{"compound": "Cd3Zn4SSe6", "space_group": "Cm, no. 8", "system": "under uniaxial strain of +0.75% in the [010] direction", "method": "Stillinger-Weber (force field)", "energy relative to the unstrained structure [meV atom⁻¹]": 0.386, "uniaxial stress σ (positive in tension) [GPa]": 0.672}
{"compound": "SrO", "space_group": "P6_3/mmc, no. 194", "system": "ε_biax = +2% in the (11-20) plane, all other strains zero", "method": "hybrid DFT (HSE06)", "average nearest-neighbor distance [Å]": 2.597, "shortest Sr–X distance (X in the first shell) [Å]": 2.597, "maximum first-shell bond length around strontium [Å]": 2.627}
{"compound": "Cs2PdF6", "space_group": "Fm-3m, no. 225", "method": "DFT-PBEsol", "mean atomic volume [Å^3/atom]": 19.9, "measured": "volume 20.25 Å³/atom (diffraction)"}
{"compound": "C2HCl5", "space_group": "P2_1/c, no. 14", "method": "r2SCAN+D3(BJ)", "electron band mass [m_0]": 2.55}
{"compound": "Ti8InC4", "space_group": "I4/m, no. 87", "method": "DFT (LDA)", "remark": "doubtful: it includes the strain energy of another functional's geometry", "formation energy from the elements [eV per atom]": -0.76}
{"compound": "Co2Mn3", "space_group": "C2/m", "method": "DFT-PBEsol", "remark": "not the ground state; doubtful", "formation energy from the elements [eV per atom]": -0.01}
{"compound": "Pb2CdSnS4", "space_group": "R-3m, no. 166", "method": "DFT-PBEsol", "mean atomic volume [Å^3/atom]": 23.6}
{"compound": "In7GaSe4S4", "space_group": "P3m1, no. 156", "method": "CHGNet 0.3.0+D3(BJ) (machine-learned potential)", "mean atomic volume [Å^3/atom]": 26.7}
{"compound": "La2Te2HF", "space_group": "P-6m2, no. 187", "method": "DFT (LDA)", "formation energy from the elements [eV per atom]": -2.12}
{"compound": "TiNbSi2As2", "space_group": "P4mm", "method": "PET-OMAD-S (machine-learned potential)", "remark": "without LO-TO splitting", "maximum zone-center phonon frequency (no LO-TO splitting) [cm⁻¹]": 411}
{"compound": "Ca2LaInS4", "space_group": "P2/m, no. 10", "system": "(001) biaxial strain, ε = -1.2%", "method": "hybrid DFT (HSE06)", "calculated energy band gap [eV]": 0.36}
{"compound": "HfPd2", "space_group": "I4/mmm, no. 139", "method": "RPA@PBEsol", "remark": "doubtful: it includes the strain energy of another functional's geometry", "formation energy from the elements [eV per atom]": -0.83}
{"compound": "Cs2CuF4", "space_group": "I4/mmm, no. 139", "method": "DFT (r2SCAN)", "DOS near EF (about ±0.2 eV) [states/eV per atom]": 0.059, "spin polarization near the Fermi level [%]": -100, "largest on-site spin moment [μB]": 0.775}
{"compound": "Si5C3Ge2", "space_group": "P3m1, no. 156", "method": "PET-MAD-S 1.6 (machine-learned potential)", "VRH shear modulus G [GPa]": 77.16, "Young's modulus (Voigt–Reuss–Hill average) [GPa]": 193.8, "elastic tensor component C11 [GPa]": 210.4, "elastic tensor component C12 [GPa]": 57.19, "elastic tensor component C13 [GPa]": 94.59, "elastic tensor component C33 [GPa]": 320.3}
{"compound": "HgTl2PbBr4", "space_group": "C2/m", "system": "-1.5% biaxial strain in the (100) plane, other dimensions held", "method": "WC", "electron band mass [m_0]": 0.29}
{"compound": "K2TlPO4", "space_group": "Imm2, no. 44", "system": "ε_biax = +1.5% in the (001) plane, all other strains zero", "method": "DFT-PBEsol", "calculated minimum vertical band gap [eV]": 3.714}
{"compound": "Mo2RhNi", "space_group": "P4/mmm, no. 123", "method": "DFT-PBEsol", "formation energy from the elements [eV per atom]": -0.08}
{"compound": "CuIn5", "space_group": "P4/mmm", "system": "-4.5% biaxial strain in the (100) plane, other dimensions held", "method": "DFT-PBEsol", "DOS near EF (about ±0.2 eV) [states/eV per atom]": 0.431, "energy relative to the unstrained structure [meV atom⁻¹]": 35.83, "average in-plane stress (tensile positive) [GPa]": -6.524}
{"compound": "SrRu2GeAs", "space_group": "Fmm2, no. 42", "system": "Fmm2 ordered phase", "method": "DFT (r2SCAN)", "mean atomic volume [Å^3/atom]": 19.3}
{"compound": "Au8Cd3", "space_group": "C2/m", "method": "DFT-PBEsol", "B0 [GPa]": 144}
{"compound": "Cd2ZnC10N4O8H14Cl4", "space_group": "P-1, no. 2", "method": "hybrid DFT (HSE06)", "ΘD (elastic) [K]": 261.3}
{"compound": "perovskite Ti3AlN", "system": "(111) biaxial strain, ε = +1.5%", "method": "WC", "calculated energy band gap [eV]": 0.00}
{"compound": "IrCo5Ag2", "space_group": "Amm2, no. 38", "method": "HSE12", "DOS near EF (about ±0.2 eV) [states/eV per atom]": 0.239, "spin polarization near the Fermi level [%]": -22.55, "largest on-site spin moment [μB]": 2.392}
{"compound": "RbBeSb", "space_group": "P63/mmc", "method": "DFT-PBEsol", "B0 [GPa]": 32}
{"compound": "InTi4NiSe8", "space_group": "F-43m, no. 216", "system": "constrained to the InCr4NiSe8 lattice", "method": "PBEsol+DMFT", "calculated energy band gap [eV]": 0.00}
{"compound": "Ti3Co5Al2", "space_group": "P4/mmm, no. 123", "system": "(001) biaxial strain, ε = -1.2%", "method": "DFT (r2SCAN)", "DOS near EF (about ±0.2 eV) [states/eV per atom]": 0.362, "spin polarization near the Fermi level [%]": 75.22, "largest on-site spin moment [μB]": 1.281}
{"compound": "HgZn6Te7", "space_group": "R3m", "method": "WC", "remark": "doubtful: it includes the strain energy of another functional's geometry", "formation energy from the elements [eV per atom]": -0.23}
{"compound": "HfTi2PdNi3Sb4", "space_group": "Pm, no. 6", "method": "HSE03", "calculated energy band gap [eV]": 0.00}
{"compound": "CsPbBr3", "space_group": "Amm2, no. 38", "method": "DFT-PBEsol", "mean atomic volume [Å^3/atom]": 39.3, "measured": "CsPbBr3 (Pnma): volume 39.66 Å³/atom (293 K, diffraction)"}
{"compound": "CrInTe4", "space_group": "P2/m", "system": "-4.5% uniaxial strain along [010]", "method": "DFT-PBEsol", "remark": "doubtful", "energy relative to the unstrained structure [meV atom⁻¹]": 7.745}
{"compound": "YRu3AlSn", "space_group": "P6_3/mmc, no. 194", "method": "v2-sregTM", "calculated energy band gap [eV]": 0.00}
{"compound": "In2SbTe3", "space_group": "P-3m1, no. 164", "method": "r2SCAN+rVV10", "DOS near EF (about ±0.4 eV) [states/eV per atom]": 0.218}